Formula  Symmetry  System  Theory  Remark  Result  measured
Au₃Cu₅Sn₈  P3̄m1  neutral copper antisite on the gold site (site 1 of 2), relative to the pure elements, supercell of 48 atoms  r2SCAN+SOC  doubtful: it includes the strain energy of another functional's geometry  E_form 0.51 eV  -
Zr₄MoIr₃  I4/mmm  iron on the iridium site (site 2 of 2), 1/12 substitution  PET-OMat-S (machine-learned potential)  -  substitution energy E_sub 1.27 eV  -
Rb₂ReCl₆  Fm3̄m  (111)-oriented surface, 17.2-Å-thick slab  r2SCAN+D3(BJ)  not the ground state  largest atomic spin magnetic moment 2.055 μ_B  -
MoPtNi4  F-43m  neutral Ni vacancy, 24-atom cell, from the pure elements  rev-vdW-DF2  doubtful: it includes the strain energy of another functional's geometry  E_form 0.79 eV  -
lead zirconium oxide (PbZrO₃)  P2₁/c  -  r2SCAN  -  cell volume per atom 15.0 A^3/atom  PbZrO3 (Pbam): volume 14.27 Å³/atom (100 K, diffraction)
Na₂CdSTe  P3m1  (112̄0)-oriented surface, 9.1-Å-thick slab  r2SCAN  -  specific surface energy 0.36 J/m^2  -
La₂Pt₃NiIn₂  P3m1  (112̄0)-oriented surface, 4.6-Å-thick slab  r2SCAN+rVV10  -  work function 3.35 eV  -
Pd₆CuGa  P4/mmm  neutral missing palladium atom (site 1 of 2), 32-atom supercell  r2SCAN  -  average outward movement of the atoms coordinating the defect site -0.050 Å; maximum atomic displacement in the host lattice 0.086 Å  -
LiB6C  Amm2  -  r2SCAN  -  VRH shear modulus G 194.3 GPa; aggregate Young's modulus Y (VRH) 442.4 GPa; Poisson's ratio (Voigt–Reuss–Hill average) 0.139; polycrystalline longitudinal sound velocity 14.07 km s⁻¹; transverse elastic wave velocity in the polycrystal 9.111 km s⁻¹; Debye temperature from elastic wave velocities 1525 K  -
cadmium silicon phosphide chalcopyrite  -  (110)-oriented surface, 6.0-Å-thick slab  r2SCAN  -  specific surface energy 0.82 J/m^2  -
HfNi₂Si₂  I4/mmm  sodium on the hafnium site, 1/5 substitution  PET-OMat-S (machine-learned potential)  -  substitution energy E_sub 2.56 eV  -
Ni₃CuAl₄  Im3̄m  neutral aluminum antisite on the copper site, 32-atom supercell  AM05  -  density of electronic states g(E) within roughly 0.4 eV on either side of the Fermi level 0.309 states/eV per atom  -
antiperovskite Ba₃SnO  -  sulfur on the oxygen site, 1/8 substitution  PBE0+SOC  -  calculated width of the largest electronic gap close to E_F 0.605 eV; calculated energy separation between the highest filled and lowest empty states 0.605 eV  -
PdAu3  P63/mmc  -  r2SCAN  -  cell volume per atom 16.9 A^3/atom  -
chalcopyrite copper aluminum sulfide  -  palladium on the aluminum site, 1/8 substitution  r2SCAN  doubtful  M_tot per cell 2.968 μ_B; largest atomic spin magnetic moment 0.837 μ_B  -
Pt₇Ag₂  P3̄1m  (0001)-oriented surface, 20.7-Å-thick slab  EAM (force field)  -  specific surface energy 2.57 J/m^2  -
MgInVCl₆  P312  -  PET-OMat-S (machine-learned potential)  -  bulk elastic modulus 18 GPa  -
Fe5RhPt2  I4/mmm  Ni substituting for Rh, 1 in 4  PBEsol  -  substitution energy E_sub -0.15 eV  -
Ir₃Co₄  I4/mmm  (101)-oriented surface, 7.9-Å-thick slab  PET-OMat-S (machine-learned potential)  -  specific surface energy 2.48 J/m^2  -
KAs₄O₆Br  P6/mmm  neutral potassium self-interstitial, 36-atom supercell  HSE06  doubtful: a missing or small moment may come from starting with too little spin, or none  calculated width of the largest electronic gap close to E_F 3.546 eV; calculated energy separation between the highest filled and lowest empty states 0.000 eV  -
Sc3PtGa5  P-62m  (10-10) surface, 22.9 Å film  HSEsol  -  density of electronic states g(E) within roughly 0.2 eV on either side of the Fermi level 0.264 states/eV per atom  -
ε-InSe  P-6m2  Ta substituting for Se (site 2 of 2), 1 in 16  HSE06  doubtful  M_tot per cell 0.500 μ_B; largest atomic spin magnetic moment 0.123 μ_B  -
HfTi₃Mn₃Ir  Pmmm  -  PBEsol  -  average distance from Ti to its 8 nearest neighbors 2.607 Å  -
Ti₂WNi  P4/mmm  (110)-oriented surface, 8.8-Å-thick slab  TM  doubtful: it includes the strain energy of another functional's geometry  specific surface energy 2.74 J/m^2  -